Q: What does r2SCAN+rVV10 give for Be₂ScAlSi₂O₈(OH)₂ in #7 (non-spin-polarized)?
A: The heat of formation is -2.89 eV per atom.

Q: What does DFT (r2SCAN) give for HgThF6 in P-6m2?
A: The heat of formation is -3.30 eV per atom.

Q: What does r2SCAN+U give for Ca₃WO₆ (tricalcium tungstate) in #14?
A: The heat of formation is -3.06 eV per atom.
In experiments on it, the formation enthalpy is -2930 kJ/mol (298 K, thermochemical tables).

Q: What does r2SCAN+rVV10 give for ZnGaAsTe in #160?
A: The heat of formation is -0.43 eV per atom.

Task: estimate the DFT (r2SCAN) result for Eu2ScSbO6 in C2/m.
Answer: heat of formation -2.92 eV per atom

Task: estimate the DFT (PBE) result for La2OsI2 in P-3m1.
Answer: heat of formation -0.79 eV per atom

Task: estimate the DFT (r2SCAN) result for ZnOsS₃ in #26.
Answer: heat of formation -0.39 eV per atom

Task: estimate the r2SCAN+U result for NiVF₈ in #2.
Answer: heat of formation -2.40 eV per atom

Task: estimate the r2SCAN+rVV10 result for Zn₂VN₃ in #36.
Answer: heat of formation -0.64 eV per atom

Q: What does DFT (r2SCAN) give for Cr4Ni3PdAs4 in Pm?
A: The heat of formation is -0.33 eV per atom.

Q: What does DFT (r2SCAN) give for LiLuZnP₂ in #156?
A: The heat of formation is -1.07 eV per atom.

Task: estimate the DFT (r2SCAN) result for AlPS in Pnma.
Answer: heat of formation -0.76 eV per atom

Q: What does DFT (r2SCAN) give for FePd2Cu2Be5 in P4/mmm?
A: The heat of formation is -0.26 eV per atom.

Task: estimate the DFT (r2SCAN) result for BaSr₂Ag₂ in #65.
Answer: heat of formation -0.22 eV per atom

Task: estimate the DFT (r2SCAN) result for KHg₂ in #74.
Answer: heat of formation -0.30 eV per atom
Experiment gives it a formation enthalpy of -20 kcal/mol, or -0.289 eV/atom (298 K).

Task: estimate the DFT (PBE) result for Fe₃Ge₂ in #166.
Answer: heat of formation -0.13 eV per atom

Q: What does DFT (r2SCAN) give for Ba₆NiHgSn in #71 (non-spin-polarized)?
A: The heat of formation is -0.27 eV per atom.

Task: estimate the DFT (r2SCAN) result for LiMnCuGe in #216.
Answer: heat of formation -0.17 eV per atom

Task: estimate the DFT (r2SCAN) result for Li₃LuBi₂ in #164.
Answer: heat of formation -0.73 eV per atom

Task: estimate the r2SCAN+rVV10 result for CsSnBr₃ (caesium tin bromide) in #14.
Answer: heat of formation -1.36 eV per atom

Q: What does DFT (r2SCAN) give for RbPdF₄ in #123?
A: The heat of formation is -2.05 eV per atom.

Q: What does DFT (r2SCAN) give for MgAl₇P₇Te in #26?
A: The heat of formation is -0.73 eV per atom.

Task: estimate the DFT (r2SCAN) result for Ti₂Ni₅Pt in #40.
Answer: heat of formation -0.56 eV per atom

Task: estimate the DFT (r2SCAN) result for Sr₂BiSb₂ in #139.
Answer: heat of formation -0.82 eV per atom

Task: estimate the r2SCAN+rVV10 result for Cs2TlBiI6 in C2/m.
Answer: heat of formation -1.07 eV per atom

Q: What does rev-vdW-DF2 give for KSnAs in #186?
A: The heat of formation is -0.44 eV per atom.

Q: What does r2SCAN+rVV10 give for SrEu(SO3)2 in Pm?
A: The heat of formation is -2.38 eV per atom.

Q: What does DFT (PBE) give for Ta₂Mo₃B₄ in #71?
A: The heat of formation is -0.58 eV per atom.

Q: What does r2SCAN+rVV10 give for LuSbO4 in C2/c?
A: The heat of formation is -2.58 eV per atom.

Task: estimate the r2SCAN+rVV10 result for ScAuSi in #187.
Answer: heat of formation -0.81 eV per atom

Task: estimate the r2SCAN+U result for CaCoF₄ in #88.
Answer: heat of formation -3.29 eV per atom

Q: What does r2SCAN+U give for Ca₃Co₅O₁₀ in #8?
A: The heat of formation is -1.84 eV per atom.